Task: estimate the revPBE result for monoclinic ordered ZnS0.75Te0.25 [Cm, monoclinic].
Answer: volume 23.0 Å³ per atom

Task: estimate the DFT-PBEsol result for SnHf3O8 [P3m1] (-3% biaxial strain in the (10-10) plane).
Answer: volume 29.0 Å³ per atom

Q: What does DFT (LDA) give for monoclinic ordered Sn0.125Si0.875 [Cm, monoclinic]?
A: The volume is 21.0 Å³ per atom.

Task: estimate the MACE-MPA-0 (machine-learned potential) result for tetragonal CGe3 [P-4m2, tetragonal] (remark: doubtful: it relaxed to a cell whose proportions differ from the given one's by over 8%).
Answer: volume 16.7 Å³ per atom

Task: estimate the PET-OMat-S (machine-learned potential) result for ScAlN2 [R3m] (-0.75% biaxial strain in the (10-10) plane).
Answer: volume 12.5 Å³ per atom

Q: What does DFT-PBE give for trigonal Mg4SSe2Te [P3m1, trigonal]?
A: The volume is 27.6 Å³ per atom.

Task: estimate the vdW-DF-C09 result for trigonal BInNSb [P3m1, trigonal].
Answer: volume 17.5 Å³ per atom

Q: What does PBE+U give for Rb2CrSn3O9 [P63/mmc]?
A: The volume is 15.5 Å³ per atom.

Q: What does DFT-r2SCAN give for monoclinic PtSi8Ti6Zr [Pm, monoclinic] (P = 7.5 GPa)?
A: The volume is 14.5 Å³ per atom.

Q: What does DFT-PBE give for ferroelectric LiNbO3 [R3c]?
A: The volume is 10.9 Å³ per atom.
When it is measured, the volume is 10.62 Å³/atom (300 K, diffraction).

Q: What does DFT-PBEsol give for fcc Y [Fm-3m, cubic]?
A: The volume is 30.7 Å³ per atom.
Experimentally, Y (P63/mmc) has a volume of 33.18 Å³/atom (diffraction).

Task: estimate the DFT-PBE result for hexagonal AlO4RbSi [P63, hexagonal].
Answer: volume 15.7 Å³ per atom